Q: What does SevenNet-0 (machine-learned potential) give for the Mn-Fe compound Mn13Fe3 (#38) (under biaxial strain of +1.2% in the (100) plane)?
A: The energy relative to the unstrained structure is 1.215 meV atom⁻¹ and the average in-plane normal stress (+ tensile, − compressive) is 1.498 GPa.

Task: estimate the MACE-MPA-0 (machine-learned potential) result for the Mg-Sc-Au-Zn compound MgScAu4Zn2 (#160) (ordered R3m structure with 75% unlike-atom pairs).
Answer: bulk modulus B 94 GPa

Q: What does GGA-PBEsol give for the Pd-Au-In compound Pd2AuIn (#123)?
A: The single-crystal elastic constant C13 is 143.0 GPa, the single-crystal elastic constant C33 is 221.6 GPa, the single-crystal elastic constant C44 is 84.56 GPa, the Poisson's ratio (Voigt–Reuss–Hill average) is 0.336, the longitudinal sound velocity vl (polycrystalline) is 4.318 km s⁻¹ and the transverse acoustic velocity vT in polycrystalline form is 2.147 km s⁻¹.

Q: What does PET-OMat-S (machine-learned potential) give for MgAuZn2Ge (I4mm)?
A: The single-crystal elastic constant C44 is 11.81 GPa, the Poisson's ratio (Voigt–Reuss–Hill average) is 0.382, the longitudinal sound velocity vl (polycrystalline) is 3.456 km s⁻¹, the transverse acoustic velocity vT in polycrystalline form is 1.508 km s⁻¹ and the ΘD (elastic) is 192.3 K.

Task: estimate the v2-sregTM result for the Ta-Nb-Au compound Ta7NbAu4 (#107).
Answer: DOS near EF (about ±0.4 eV) 0.694 states/eV per atom

Q: What does SevenNet-0 (machine-learned potential) give for VMo6Cr (Cmmm)?
A: The lowest q = 0 optical phonon frequency ν_opt (minus sign if imaginary) is 71.96 cm-1.

Q: What does GLLB-SC give for Tl2PdF3Br (Amm2) (+2.25% shear strain between [001] and [100])?
A: The hole conductivity effective mass (directional harmonic mean) is 1.339 mₑ.

Task: estimate the r2SCAN+D3(BJ) result for Ga2BPAs2 (#44) (under biaxial strain of +2% in the (001) plane).
Answer: average electron effective mass 0.30 mₑ

Task: estimate the vdW-DF3-opt2 result for Ba2CdSeO6 (#225).
Answer: cell volume per atom 13.9 Å^3/atom

Task: estimate the HSE06+D3(BJ) result for C2N4O4S3 (#15) (pressure: 1.5 GPa).
Answer: calculated bandgap 2.63 eV

Task: estimate the vdW-DF-cx result for the Ni-Ag-Sn compound Ni2AgSn6 (#12) (under biaxial strain of +0.75% in the (001) plane).
Answer: DOS near EF (about ±0.2 eV) 0.464 states/eV per atom

Q: What does TPSS give for Mn2Pt10AsP (#139) (alternating spin-up and spin-down (101) planes) (remark: doubtful: it includes the strain energy of another functional's geometry)?
A: The energy relative to the FM-initialized state is 78.54 meV per Mn atom.

Q: What does GW (G0W0@PBE) give for chalcopyrite LiInTe2 (#122)?
A: The calculated minimum direct band gap is 2.394 eV.
Measurements on it find a band gap of 1.46 eV (chalcopyrite).

Q: What does BEEF-vdW give for the Mn-Fe-Co compound MnFe6Co (#25)?
A: The DOS near EF (about ±0.2 eV) is 1.060 states/eV per atom, the spin polarisation near the Fermi level is 21.66 % and the highest spin moment of any atom is 2.671 Bohr magnetons.

Task: estimate the LAK result for beryllium iron silicide (Be4FeSi) (#216) (remark: doubtful).
Answer: average electron effective mass 0.83 mₑ

Task: estimate the r2SCAN meta-GGA result for manganese hafnium zirconium sulfide (Mn2HfZr2S8) (#12).
Answer: cell volume per atom 21.6 Å^3/atom

Task: estimate the GGA-PBEsol result for Sc3PSe2 (#15).
Answer: DOS near EF (about ±0.4 eV) 0.435 states/eV per atom

Task: estimate the PBEsol+DMFT result for AuPd2In2 (I4mm) (on the lattice of AuCu2In2).
Answer: maximum dynamically screened moment of a d shell in the paramagnetic state 0.015 Bohr magnetons, maximum short-time (τ = 0) d-shell moment 0.636 Bohr magnetons and quasiparticle mass enhancement 1.016

Task: estimate the MACE-MPA-0 (machine-learned potential) result for cubic perovskite KNbO3 (-1% [001] uniaxial strain).
Answer: cell volume per atom 13.3 Å^3/atom
Experiment gives unstrained KNbO3 (P4mm) a volume of 12.98 Å³/atom (diffraction).

Task: estimate the PET-OMat-S+D3(BJ) (machine-learned potential) result for B1 RbF (-2% [110] uniaxial strain).
Answer: cell volume per atom 22.6 Å^3/atom
Experiment gives unstrained RbF (Fm-3m) a volume of 22.43 Å³/atom (diffraction).

Task: estimate the GGA-PBEsol result for strontium gold antimonide (SrAu4Sb4) (#87) (in the SrAu4Bi4 lattice).
Answer: DOS near EF (about ±0.2 eV) 0.345 states/eV per atom

Q: What does SevenNet-l3i5 (machine-learned potential) give for zirconium titanium arsenide (Zr3TiAs4) (#156)?
A: The cell volume per atom is 20.0 Å^3/atom.

Q: What does GGA-PBEsol give for LiMgSc8Cd2Zn4 (#10)?
A: The heat of formation is -0.24 eV per atom.

Task: estimate the GGA-PBEsol result for copper nickel tin antimonide (Cu7Ni2Sn2Sb) (#164).
Answer: cell volume per atom 13.6 Å^3/atom